Computed values

Q: What does DFT-r2SCAN give for tetragonal TiFe$_2$Co$_5$ in No. 123?
A: The volume per atom is 12 Å^3/atom.

Q: What does r2SCAN+rVV10 give for monoclinic KNaV$_2$O$_6$ in No. 15?
A: The volume per atom is 14 Å^3/atom.
When it is measured, the volume is 15.07 Å³/atom (296 K, diffraction).

Q: What does r2SCAN+U give for tetragonal NiFeOF$_3$ in No. 113?
A: The volume per atom is 11 Å^3/atom.

Q: What does r2SCAN+rVV10 give for triclinic Ga$_2$Si$_4$O$_{11}$ in No. 1?
A: The volume per atom is 13 Å^3/atom.

Task: estimate the DFT-r2SCAN result for tetragonal TaV$_2$Si in No. 121.
Answer: volume per atom 14 Å^3/atom

Task: estimate the DFT-r2SCAN result for orthorhombic V$_2$Sb in No. 59.
Answer: volume per atom 18 Å^3/atom

Q: What does DFT-r2SCAN give for tetragonal SrN$_2$ in No. 139?
A: The volume per atom is 15 Å^3/atom.

Q: What does r2SCAN+U give for monoclinic V$_5$O$_6$ in No. 12?
A: The volume per atom is 10 Å^3/atom.